1. GaAlPSb (Pmm2, orthorhombic): PBEsol volume 24.3 Å³ per atom
2. A15 Mo₃Si (Pm3̄n, cubic): PBEsol volume 14.3 Å³ per atom [experimental value: volume 14.64 Å³/atom (diffraction)]